First-principles data

compound, symmetry, system, method, remark, result, experiment
tantalum nitride, P6₃mc, -, r2SCAN meta-GGA, -, bulk elastic modulus 264 GPa, TaN (phase not stated): bulk modulus 288 GPa
Sn₂Zn₂S₃Se, P3m1, -, DFT (PBEsol), -, hole effective mass mh* harmonically averaged over directions 0.500 m0, -
MgCd₂S₂Se, P3m1, -0.8% biaxial strain in the (11-20) plane, MACE-MPA-0 (machine-learned potential), without LO-TO splitting, highest optical phonon frequency at Γ 329 cm-1, -
quadruple perovskite LaMn₇O₁₂, C2/m, -, PBE+U, -, maximum site-projected spin moment 4.050 μ_B, "ordered moment 3.86 μB (monoclinic quadruple perovskite I2/m, for Mn, 1.5 K, neutron powder diffraction)"
WMoGeSi3, P4mm, +2.4% biaxial strain in the (001) plane, LAK, -, mean density of states in a window of roughly ±0.4 eV centred on EF 0.098 states/eV per atom, -
hafnium nickel tin half-Heusler, -, -, optB88-vdW, -, minimum optical phonon frequency ω_min at the Γ point (imaginary modes negative) 162.3 cm-1, -
tetragonal PTO, P4mm, "+1.6% uniaxial strain along [110], other dimensions held", r2SCAN meta-GGA, -, minimum optical phonon frequency ω_min at the Γ point (imaginary modes negative) 90.95 cm-1, -
GaSbSTe2, R3m, -, PBE+D3(BJ), -, formation enthalpy -0.20 eV atom⁻¹, -
copper monosulfide, P6₃mc, -, PET-OMAD-S (machine-learned potential), -, average volume per atom 16.8 Å³/atom, CuS (P63/mmc): volume 17.04 Å³/atom (diffraction)
Ca3AsCl3, Pm-3m, -, r2SCAN meta-GGA, -, bulk elastic modulus 42 GPa, -
Tl₂LaLuS₄, C2/m, on the lattice of Cs2LaLuS4, HSE06@PBE, -, calculated Eg (direct) 2.698 eV, -
CuAlTe2, I-42d, -2.4% uniaxial strain along [110], revTPSS, -, calculated band-gap energy 1.25 eV, unstrained CuAlTe2 (I-42d): band gap 2.06 eV
Fe3CoNi8, P2/m, -, MEAM (force field), -, average volume per atom 11.2 Å³/atom, -
InAl₂N₃, Cmc2₁, +1.5% uniaxial strain along [001], r2SCAN+rVV10, -, calculated band-gap energy 1.88 eV, -
YFe₂Al₃, P6/mmm, -, DFT (PBE), -, "calculated lowest unoccupied minus highest occupied band energy on the Brillouin-zone sampling grid (can exceed the band gap, 0 if smaller than 0.1 eV) 0.00 eV", -
Lu₁₂MnFe₂Pb₂, I4/mmm, -, DFT (PBE), -, length of lattice vector a 9.595 angstrom; cell length c 9.274 angstrom, -
TlInGeCl₃I₃, R3m, -3% biaxial strain in the (0001) plane, DFT-LDA, -, average volume per atom 28.8 Å³/atom, -
Hf₃Mo₃CN₅, P3m1, -, DFT (PBE), -, average volume per atom 11.0 Å³/atom, -
TaWC2, P4/mmm, -, r2SCAN meta-GGA, -, mean density of states in a window of roughly ±0.2 eV centred on EF 0.382 states/eV per atom; average electron speed at the Fermi level 8.797 10⁵ m/s, -
alpha-sodium molybdate, -, "+1% uniaxial strain along [001], other dimensions held", rev-vdW-DF2, -, hole effective mass mh* harmonically averaged over directions 5.589 m0, -
zinc-blende boron phosphide, F4̄3m, -, PET-MAD-S 1.6 (machine-learned potential), -, average volume per atom 11.7 Å³/atom, volume 11.68 Å³/atom (diffraction)
Ge2SbAlS5, -, "sheet, +1.6% biaxial strain in its plane", DFT (PBE), doubtful, IP 5.06 eV, -
Ru₂Co, Fmmm, -, optB86b-vdW, -, formation enthalpy 0.47 eV atom⁻¹, -
Sb₂AlP₃, P3̄m1, -, DFT-LDA, -, mean density of states in a window of roughly ±0.2 eV centred on EF 0.351 states/eV per atom, -